Simulation summary

1. Sn2SSe3 (space group P-3m1), at 1 GPa: PBE+D3(BJ) mean atomic volume 24 Å³/atom
2. HfZr2NbO8 (space group P-4m2), +1.5% biaxial strain in the (001) plane: PET-OMAD-S (machine-learned potential) mean atomic volume 11 Å³/atom
3. Pb2ScSbO6 (space group P4/mmm, No. 123), pressure: 4 GPa: DFT (PBE) mean atomic volume 13 Å³/atom
4. rock-salt cesium chloride (space group Fm-3m, No. 225): DFT (PBEsol) mean atomic volume 41 Å³/atom; vs experiment: volume 43.24 Å³/atom (diffraction)